Simulation summary

Formula	Symmetry	Case	Method	Result	measured
clinoenstatite-type magnesium metagermanate	-	at 3 GPa	PET-MAD-S 1.6+D3(BJ) (machine-learned potential)	average volume per atom 10.5 Å³/atom	MgGeO3 (C2/c) at ambient pressure: volume = 10.88 Å³/atom (293 K, diffraction)
Ga₄Te₂SeS	P3m1, No. 156	-2.4% (0001) biaxial strain	LDA	strain energy 9.955 meV atom⁻¹; average in-plane stress (tensile positive) -2.723 GPa	-
KCuO	I4/mmm	-	mBJ	calculated Eg 2.10 eV	-
CoCu	P3̄m1, No. 164	-	PBE	average volume per atom 11.4 Å³/atom	-
MgRhP₂	R3m, No. 160	-	PBE	calculated density 3.752 g/cm³; average nearest-neighbor distance 2.317 Å; a-axis lattice constant 3.882 Å; c-axis lattice parameter 19.25 Å; mean distance d_avg of the 4 nearest atoms from the Rh site 2.272 Å	-
TiTaAl₆	Cmmm, No. 65	under biaxial strain of +3% in the (010) plane, other dimensions fixed	rev-vdW-DF2	calculated Eg 0.00 eV	-
epsilon-cobalt monosilicide	-	under biaxial strain of -3% in the (001) plane, other dimensions fixed	GFN1-xTB (tight binding)	lowest optical phonon frequency at Γ (imaginary shown as negative) 178.7 cm^-1	-
Ir4SiGe3	R3	-	vdW-DF-cx	calculated Eg 0.00 eV	-